DFT results

Calculations on L12 Ti3Al [Pm-3m] with PBEsol yield a density of states within about 0.4 eV of the Fermi level of 1.113 states/eV per atom, a shear modulus (Hill average) of 71.41 GPa, a Young's modulus (Hill average) of 178.8 GPa, a highest zone-centre vibration of the computed cell of 302.6 cm⁻¹, an energy of mixing from Al and Ti in the Fm-3m structure of -312.9 meV/atom and a Poisson's ratio (Hill average) of 0.252. Experimentally, Ti3Al (P63/mmc) has a shear modulus of 59 GPa, a Young's modulus of 145 GPa (polycrystal, 298 K, stoichiometric binary) and a Poisson's ratio of 0.31 (polycrystal, 298 K).

Calculations on Mo₆SiGe [Pm3̄, no. 200] with LDA yield a density of states within about 0.4 eV of the Fermi level of 0.485 states/eV per atom, a shear modulus (Hill average) of 136.2 GPa, a Young's modulus (Hill average) of 350.2 GPa, a highest zone-centre vibration of the computed cell of 327.1 cm⁻¹, an energy of mixing from Mo3Si and Mo3Ge in the Pm-3n structure of 1.361 meV/atom and a Poisson's ratio (Hill average) of 0.285.